DFT results

Q: What does EAM (force field) give for tetragonal Cu8Ta (I4/mmm)?
A: The volume per atom is 12 Å^3/atom.

Task: estimate the GFN1-xTB (tight binding) result for rhombohedral Al2PAs (R3m) ((10-10)-plane biaxial strain: -0.8%).
Answer: volume per atom 21 Å^3/atom

Task: estimate the LDA result for rhombohedral SnS2 (R-3m) (4 GPa).
Answer: volume per atom 20 Å^3/atom

Q: What does LDA give for trigonal AlNiRh (P3m1)?
A: The volume per atom is 13 Å^3/atom.

Task: estimate the r2SCAN result for LaYCu2Si2 (P-3m1).
Answer: volume per atom 20 Å^3/atom

Q: What does r2SCAN give for tetragonal Bi2CdSn2 (I4/mmm)?
A: The volume per atom is 30 Å^3/atom.

Task: estimate the MACE-MPA-0 (machine-learned potential) result for trigonal WTeO6 (P-3).
Answer: volume per atom 13 Å^3/atom

Task: estimate the MACE-MPA-0+D3(BJ) (machine-learned potential) result for rhombohedral CdUO4 (R-3m).
Answer: volume per atom 13 Å^3/atom
Experiment gives CdUO4 (Cmmm) a volume of 14.09 Å³/atom (diffraction).

Q: What does r2SCAN give for Sc3In2N5 (Immm) (+1.5% biaxial strain in the (100) plane)?
A: The volume per atom is 12 Å^3/atom.

Q: What does PET-MAD-S 1.6+D3(BJ) (machine-learned potential) give for monoclinic C4H4N8 (P21/c) (1 GPa)?
A: The volume per atom is 9 Å^3/atom.
As measured, C4H4N8 (P21/c) at ambient pressure has a volume of 10.18 Å³/atom (100 K, diffraction).

Task: estimate the Stillinger-Weber (force field) result for rhombohedral Zn5S3Se2 (R3m) (-2.25% uniaxial strain parallel to [0001]).
Answer: volume per atom 21 Å^3/atom

Q: What does PBEsol give for tetragonal PtBaGe3 (I4mm)?
A: The volume per atom is 21 Å^3/atom.
In the lab, it shows a volume of 21.31 Å³/atom (293 K, diffraction).

Q: What does PBEsol give for orthorhombic CdGePBi (I212121)?
A: The volume per atom is 27 Å^3/atom.

Q: What does r2SCAN give for tetragonal SnAl2S (I-42d)?
A: The volume per atom is 25 Å^3/atom.

Q: What does PBEsol give for rhombohedral Bi2Te3 (R-3c)?
A: The volume per atom is 37 Å^3/atom.
When Bi2Te3 (R-3m) is measured, the volume is 33.95 Å³/atom (diffraction).

Q: What does HSE06 give for monoclinic Lu2C2N4O (C2/c) ((001)-plane biaxial strain: -0.5%)?
A: The volume per atom is 11 Å^3/atom.

Q: What does SevenNet-0 (machine-learned potential) give for IrCuAl2 (Cmme) (at 6 GPa)?
A: The volume per atom is 13 Å^3/atom.

Task: estimate the r2SCAN result for tetragonal NiCu3Ta12 (I4/mmm).
Answer: volume per atom 16 Å^3/atom

Q: What does SevenNet-l3i5 (machine-learned potential) give for monoclinic V6Ti2Zr (C2/m)?
A: The volume per atom is 15 Å^3/atom.

Q: What does SevenNet-0 (machine-learned potential) give for RbNaBi2Ti4O12 (Amm2)?
A: The volume per atom is 14 Å^3/atom.

Task: estimate the PBEsol result for tetragonal Al2Cu2PtCoZr2 (P-4m2).
Answer: volume per atom 15 Å^3/atom

Task: estimate the r2SCAN+rVV10 result for Ti2SnPtS8 (P3m1) (-2.4% biaxial strain in the (0001) plane).
Answer: volume per atom 20 Å^3/atom

Task: estimate the PBEsol result for CuHf (Pm-3m).
Answer: volume per atom 16 Å^3/atom

Task: estimate the r2SCAN result for wolframite-type MnMoO4 (P2/c) (remark: not the ground state).
Answer: volume per atom 11 Å^3/atom
Measurements on MnMoO4 (C2/m) find a volume of 14.23 Å³/atom (diffraction).

Q: What does HSE06 give for hexagonal close-packed Ru?
A: The volume per atom is 13 Å^3/atom.
Experiment gives Ru (P63/mmc) a volume of 13.55 Å³/atom (diffraction).

Q: What does PBEsol give for Co3Pt2PdNi2 (Pmmm) (+1.2% uniaxial strain along [001])?
A: The volume per atom is 12 Å^3/atom.

Q: What does r2SCAN give for K2NaZrOF5 (I4mm)?
A: The volume per atom is 16 Å^3/atom.

Q: What does HSE06 give for Re3Ir (Pm-3m) (+2% biaxial strain in the (001) plane)?
A: The volume per atom is 15 Å^3/atom.

Task: estimate the r2SCAN result for cubic In7Te (Fm-3m) (-0.75% uniaxial strain parallel to [110]) (remark: doubtful: the k-mesh, or the interpolation on it, may be too coarse).
Answer: volume per atom 28 Å^3/atom

Q: What does PBEsol give for monoclinic H6InGaN2F6 (Cm) ((001)-plane biaxial strain: -1%)?
A: The volume per atom is 10 Å^3/atom.

Task: estimate the r2SCAN+D3(BJ) result for triclinic C11H8BrN3O (P-1).
Answer: volume per atom 10 Å^3/atom
Experiment gives it a volume of 10.93 Å³/atom (173 K, diffraction).

Task: estimate the r2SCAN result for Pb2Mo2NO5 (P4/mmm).
Answer: volume per atom 13 Å^3/atom